First-principles data

1. Sr<sub>3</sub>CoTa<sub>2</sub>O<sub>9</sub> (C2): PBE+U highest spin magnetic moment among all atomic sites 2.730 μB
2. Cr<sub>3</sub>Ga (Pm-3n): SevenNet-0 (machine-learned potential) atomic volume 12.1 Å³/atom [measured: volume 12.58 Å³/atom (diffraction)]
3. PdAuSn<sub>8</sub> (C222), -2.25% biaxial strain in the (001) plane: PET-MAD-S 1.6 (machine-learned potential) E<sub>strain</sub> 7.307 meV atom⁻¹, mean in-plane stress σ<sub>∥</sub> (positive = tensile) -2.176 GPa
4. ZnSb<sub>2</sub> (Pa-3): rSCAN near-Fermi-level density of states (DOS, window half-width ≈ 0.4 eV) 0.489 states/eV per atom
5. ordered Ge<sub>0.25</sub>Si<sub>0.75</sub>C (P3m1): GFN1-xTB (tight binding) electron effective mass 0.50 m_0
6. GePb<sub>4</sub>C<sub>5</sub> (R3m): rev-vdW-DF2 density 9.469 g/cm³, mean nearest-neighbour (NN) spacing 2.188 Å, lattice constant a 2.964 Å, c-axis lattice parameter 66.48 Å, average first-shell bond length around the Pb site 3.031 Å
7. TiSiC<sub>2</sub> (Pm): DFT-PBE formation enthalpy -0.14 eV per atom
8. ordered Zr<sub>2</sub>Ta<sub>0.5</sub>Nb<sub>0.5</sub>MoN<sub>4</sub> (Fmm2), +2% biaxial strain in the (001) plane: DFT-PBEsol atomic volume 11.2 Å³/atom